Simulation summary

| Compound | Symmetry | Case | Functional | Result | measured |
|---|---|---|---|---|---|
| YH₂Br | R-3m, #166 | - | r2SCAN+rVV10 | electron effective mass for density of states calculations 2.73 m_e; m*e along the lightest axis 0.77 m_e; effective electron mass mn* in the direction of largest mass 1.01 m_e; splitting between the lowest and next conduction bands at the conduction band minimum 0.79 eV; hole density-of-states effective mass 0.70 m_e; smallest principal effective mass of holes 0.19 m_e | - |
| Na2ThTi3O9 | P-3c1 | - | DFT-r2SCAN | E_f -3.24 eV atom⁻¹ | - |
| K₂TiSe₃ | C2/c, #15 | - | r2SCAN+rVV10 | D_calc 3.43 g cm⁻³; E_coh 3.92 eV atom⁻¹ | - |
| TlCdBrF₂ | P4mm, #99 | - | rev-vdW-DF2 | D_calc 5.96 g cm⁻³; signed distance to the hull of all other phases (positive above) 44 meV per atom | - |
| Cs4Br3F2 | P-1 | - | rev-vdW-DF2 | magnetization M 0.00 μ_B/atom | - |
| Ga₂Si₂O₇ | P-1, #2 | - | DFT-r2SCAN | volume 11.0 Å3/atom | - |
| Na₃CoC₃O₃ | P-62m, #189 | - | DFT-r2SCAN | E_f -0.75 eV atom⁻¹ | - |
| AgReO4 | I41/a | - | DFT-r2SCAN | D_calc 7.13 g cm⁻³; signed distance to the hull of all other phases (positive above) -147 meV per atom; E_coh 5.04 eV atom⁻¹ | density = 7.05 g/cm³ (298 K) |
| La₃NiN | Pnma, #62 | - | DFT-PBEsol | magnetization M 0.00 μ_B/atom | - |
| BiSb₂Te | R-3m, #166 | - | DFT-r2SCAN | D_calc 7.62 g cm⁻³; signed distance to the hull of all other phases (positive above) 185 meV per atom; E_coh 2.34 eV atom⁻¹; total density of states (TDOS) at EF 0.66 per eV per atom | - |
| RbNbCl₆ | R-3, #148 | - | DD-RSH-CAM with spin-orbit coupling | calculated energy gap 4.72 eV | - |
| CuInTe₂ (copper indium ditelluride) | I-42d, #122 | - | rev-vdW-DF2 | volume 30.7 Å3/atom | volume = 29.33 Å³/atom (diffraction) |
| PtTe₂Br₆ | P-1, #2 | - | rev-vdW-DF2 | volume 32.9 Å3/atom | - |
| Ti₂TaB₄ | Imm2, #44 | - | DFT-r2SCAN | magnetization M 0.00 μ_B/atom | - |
| CsSbAsF7 | P1 | - | DFT-r2SCAN | volume 19.6 Å3/atom | - |
| InOCl (indium oxide chloride) | Pmmn, #59 | gap: own, wavelength: 2000, thickness: 500 | r2SCAN+rVV10 with independent particles and r2SCAN+rVV10's gap, at 2000 nm | real part of the refractive index at 2000 nm (provided the direct gap exceeds the photon energy) 1.92; optical birefringence at λ = 2000 nm (provided ħω is below the direct bandgap) 0.110 | - |